Calculations on cubic ordered Al₀.₇₅Ga₀.₂₅Sb (P4̄3m, #215) (+1% (001) biaxial strain) with DFT (PBEsol) yield a calculated minimum direct band gap of 0.574 eV.

With r2SCAN meta-GGA, we obtain for zinc-blende GaN (F-43m) a cell volume per atom of 11.7 Å³/atom. Measurements on GaN (P63mc) find a volume of 11.52 Å³/atom (diffraction).

Calculations on a sheet of MoTe2 with DFT (PBEsol) yield an electron affinity χ of 3.73 eV.

With MACE-MPA-0 (machine-learned potential), we obtain for orthorhombic CdMn₂O₄ (Fddd, #70) (remark: doubtful) a minimum optical phonon frequency ω_min at the Γ point (imaginary modes negative) of 100.1 cm-1.

With DFT (PBEsol), we obtain for orthorhombic CoPdGe₂ (Pmn2₁, #31) (+1.5% [100] uniaxial strain) a cell volume per atom of 14.3 Å³/atom.

With r2SCAN meta-GGA, we obtain for rhombohedral BiSbSe₂Te (R3m, #160) a harmonic mean of the directional hole effective masses of 0.127 mₑ.

With MACE-MPA-0 (machine-learned potential), we obtain for grattarolaite (Fe3PO7) (R3m) (remark: not the ground state) a cell volume per atom of 12.3 Å³/atom. When it is measured, the volume is 11.54 Å³/atom (diffraction).

Calculations on tetragonal Zr₂N (P4₂/mnm, #136) (external pressure of 4 GPa) with r2SCAN meta-GGA yield a density of states within about 0.2 eV of the Fermi energy of 0.456 states/eV per atom.

With r2SCAN meta-GGA, we obtain for CsCl-type GdCu an average Fermi velocity of 4.862 10⁵ m/s and a maximum site-projected spin moment of 6.855 μB.

With PET-OMat-S (machine-learned potential), we obtain for rhombohedral ordered Mg₀.₂Cd₀.₂Zn₀.₆Te (R3m, #160) a second-order elastic constant C44 of 14.13 GPa.

With r2SCAN meta-GGA, we obtain for tetragonal PbTiO₂S (P4mm, #99) (external pressure of 10 GPa) a harmonic mean of the directional hole effective masses of 0.320 mₑ.

Calculations on Sc7InN8 (P2/m) (-3.6% uniaxial strain along [001], other dimensions held) with DFT (PBE) yield a mean nearest-neighbour distance of 2.222 Å, a shortest N nearest-neighbour distance of 2.197 Å and a maximum first-shell N–neighbour separation r_max of 2.336 Å.

Calculations on tetragonal ordered Hf₀.₇₅Zr₀.₂₅O₂ (I4̄2m, #121) with PBE0@PBE yield a calculated bandgap energy of 7.09 eV.

With RPBE, we obtain for CaFeSi2O6 (C2/c) a magnetization M of 0.40 μB per atom.

Calculations on monoclinic Ni₃Ga₄ (C2/m, #12) with DFT (PBE) yield a cell volume per atom of 14.8 Å³/atom. Experimentally, Ni3Ga4 (Ia-3d) has a volume of 13.27 Å³/atom (diffraction).

Calculations on GeSSe (C2) with PET-OMAD-S (machine-learned potential) (remark: without LO-TO splitting) yield an ω_max(Γ) of 328 cm-1.

Calculations on tetragonal ordered Hf₀.₄Zr₀.₆N (I4/mmm, #139) with MACE-MPA-0 (machine-learned potential) yield a minimum optical phonon frequency ω_min at the Γ point (imaginary modes negative) of 72.52 cm-1.

Calculations on trigonal ordered MgS₀.₅Se₀.₅ (P3m1, #156) with HSE06 hybrid DFT yield a calculated minimum direct band gap of 3.890 eV.

With r2SCAN meta-GGA, we obtain for tetragonal PbAl₂TiO₆ (I4̄2m, #121) a length of lattice vector a of 5.241 Å, a c of 7.346 Å, a crystallographic density Dx of 6.667 g/cm³ and a mean nearest-neighbour distance of 1.970 Å.

With PET-OMat-S+D3(BJ) (machine-learned potential), we obtain for hexagonal InS (P6₃/mmc, #194) a second-order elastic constant C44 of 10.82 GPa.

Calculations on RuIr2VO8 (Cmm2) with DFT (PBE) yield a crystallographic density Dx of 8.666 g/cm³, a mean nearest-neighbour distance of 1.947 Å, a length of lattice vector a of 6.400 Å, a b of 6.417 Å, a c of 6.201 Å and an avg. NN distance at the V site (6 neighbors) of 1.934 Å.

Calculations on monoclinic ordered Ge₀.₅Si₂.₅N₄ (Pm, #6) (shear strain of +2.25% between the [010] and [001] directions) with DFT (PBEsol) yield a harmonic mean of the directional hole effective masses of 1.066 mₑ, an E_strain of 1.525 meV per atom and a shear stress of 2.000 GPa.

Calculations on MgO (Fm-3m) with LDA+U yield a cell volume per atom of 9.0 Å³/atom. In the lab, it shows a volume of 9.28 Å³/atom (77 K, diffraction).

Calculations on ZnSiO3 (R32) (-2% uniaxial strain along [0001]) with rigid-ion Morse (force field) yield a cell volume per atom of 8.9 Å³/atom. When unstrained ZnSiO3 (C2/c) is measured, the volume is 11.05 Å³/atom (diffraction).

Calculations on W5MoN6 (P-6m2) with SCAN yield a density of states within about 0.4 eV of the Fermi energy of 0.507 states/eV per atom.

Calculations on trigonal LaLuO₃ (P3m1, #156) (-2.4% (0001) biaxial strain) with SevenNet-0 (machine-learned potential) yield a minimum optical phonon frequency ω_min at the Γ point (imaginary modes negative) of 89.15 cm-1.

Calculations on anti-Ruddlesden-Popper Ca4Sb2O (I4/mmm) (+1.6% biaxial strain in the (001) plane, other dimensions held) with PBE+D3(BJ) yield a calculated minimum direct band gap of 1.161 eV.

Calculations on cubic PbSrTi₂O₆ (Fm3̄m, #225) (-1% [001] uniaxial strain) with r2SCAN meta-GGA yield a cell volume per atom of 12.1 Å³/atom.

With DFT (PBE), we obtain for orthorhombic NbCoB₂ (Pnma, #62) a cell volume per atom of 9.7 Å³/atom. In the lab, it shows a volume of 9.72 Å³/atom (diffraction).

Calculations on tetragonal La₂RuVO₆ (P4/mmm, #123) with DFT (PBE) yield a cell volume per atom of 12.3 Å³/atom.

Calculations on hexagonal TiNbAlC (P6̄m2, #187) (+2% [0001] uniaxial strain) with DFT (PBEsol) yield a cell volume per atom of 14.1 Å³/atom.

Calculations on tetragonal SrSnGe₂ (P4/mmm, #123) (external pressure of 0.5 GPa) with r2SCAN meta-GGA yield a calculated bandgap energy of 0.00 eV.